r2SCAN meta-GGA predicts that cesium rubidium osmium oxide (CsRbOsO4) (I-4, No. 82) has an electronic band gap at the r2SCAN level without SOC of 1.82 eV.
r2SCAN meta-GGA predicts that lithium niobium oxide (LiNbO3) (R3m, No. 160) has an electronic band gap at the r2SCAN level without SOC of 3.25 eV. Experiment gives LiNbO3 (R3c) a band gap of 4.0 eV (approximate).
r2SCAN meta-GGA predicts that Ca2SiO4 (P21/m) has an electronic band gap at the r2SCAN level without SOC of 4.99 eV.
r2SCAN meta-GGA gives potassium barium niobium selenide (KBaNbSe4) (P21/m, No. 11) an electronic band gap at the r2SCAN level without SOC of 1.97 eV.
r2SCAN meta-GGA predicts that N2H8MoS4 (Pnma, No. 62) has an electronic band gap at the r2SCAN level without SOC of 1.72 eV.
r2SCAN meta-GGA predicts that Cs2YbCdBi2 (P-4m2) has an electronic band gap at the r2SCAN level without SOC of 0.09 eV.
r2SCAN meta-GGA gives sodium thallium yttrium chloride (Na2TlYCl6) (R-3, No. 148) an electronic band gap at the r2SCAN level without SOC of 4.80 eV.
r2SCAN meta-GGA gives Al2MgCa2Si3O12 (P-1, No. 2) an electronic band gap at the r2SCAN level without SOC of 5.86 eV.
r2SCAN meta-GGA predicts that Sr3HgPtO6 (R-3c) has an electronic band gap at the r2SCAN level without SOC of 1.48 eV.
r2SCAN meta-GGA gives copper vanadium selenide (Cu3VSe4) (P-43m, No. 215) an electronic band gap at the r2SCAN level without SOC of 0.99 eV.
r2SCAN meta-GGA predicts that C17H14O5S (P-1) has an electronic band gap at the r2SCAN level without SOC of 3.02 eV.
r2SCAN meta-GGA predicts that YInS3 (R-3) has an electronic band gap at the r2SCAN level without SOC of 2.25 eV.
r2SCAN meta-GGA gives bismuth oxide (Bi3O5) (P-1, No. 2) an electronic band gap at the r2SCAN level without SOC of 1.52 eV.
r2SCAN meta-GGA predicts that francium thallium fluoride (Fr2Tl3F5) (C2/m, No. 12) has an electronic band gap at the r2SCAN level without SOC of 3.05 eV.
r2SCAN meta-GGA predicts that Sn2GeS4 (Cm, No. 8) has an electronic band gap at the r2SCAN level without SOC of 0.59 eV.
r2SCAN meta-GGA predicts that wurtzite LiBr (P63mc) has an electronic band gap at the r2SCAN level without SOC of 5.64 eV. Experimentally, LiBr (NaCl structure, Fm-3m) has a band gap of 7.6 eV.
r2SCAN meta-GGA predicts that Ba4As2O (Cmce, No. 64) has an electronic band gap at the r2SCAN level without SOC of 1.10 eV.
r2SCAN meta-GGA gives NH4BeCl3 (P1, No. 1) an electronic band gap at the r2SCAN level without SOC of 5.89 eV.
r2SCAN meta-GGA gives KYMgBr6 (P-31c) an electronic band gap at the r2SCAN level without SOC of 4.79 eV.
r2SCAN meta-GGA predicts that Na2TlLaF8 (Pmmm) has an electronic band gap at the r2SCAN level without SOC of 3.67 eV.
r2SCAN meta-GGA predicts that barium silver palladium fluoride (BaAg2PdF6) (C2/m, No. 12) has an electronic band gap at the r2SCAN level without SOC of 1.51 eV.
r2SCAN meta-GGA gives C6H6N4O4 (Cc, No. 9) an electronic band gap at the r2SCAN level without SOC of 1.53 eV.
r2SCAN meta-GGA gives calcium zirconium oxide (Ca3Zr2O7) (Cmcm, No. 63) an electronic band gap at the r2SCAN level without SOC of 4.06 eV.
r2SCAN meta-GGA predicts that NaGaTeO5 (C2/c) has an electronic band gap at the r2SCAN level without SOC of 2.58 eV.
r2SCAN meta-GGA gives Ba2ZnSi2S7 (C2/c) an electronic band gap at the r2SCAN level without SOC of 3.22 eV.
r2SCAN meta-GGA predicts that HgCuAgSiS4 (I-4, No. 82) has an electronic band gap at the r2SCAN level without SOC of 0.62 eV.
r2SCAN meta-GGA gives zinc vanadium oxide (ZnV2O6) (Pbcn, No. 60) an electronic band gap at the r2SCAN level without SOC of 2.45 eV. In the lab, ZnV2O6 (C2/m) shows a band gap of 2.09 eV (powder, diffuse reflectance).
r2SCAN meta-GGA gives intermetallic LaPdBi (F-43m, No. 216) an electronic band gap at the r2SCAN level without SOC of 0.38 eV. In the lab, LaPdBi (F-43m) shows a band gap of 0.05 eV (polycrystal, thermal activation of resistivity above room temperature).
r2SCAN meta-GGA gives Rb2Ni2PtS4 (Fmmm) an electronic band gap at the r2SCAN level without SOC of 1.21 eV.
r2SCAN meta-GGA predicts that BaSi2O2N2 (Pbcn, No. 60) has an electronic band gap at the r2SCAN level without SOC of 3.52 eV. Experimentally, BaSi2O2N2 (phase not stated) has a band gap of 6.6 eV.
r2SCAN meta-GGA gives C2H12BI3N2 (P21/m) an electronic band gap at the r2SCAN level without SOC of 1.48 eV.
r2SCAN meta-GGA predicts that Ba2ZrS4 (P21/m) has an electronic band gap at the r2SCAN level without SOC of 2.76 eV.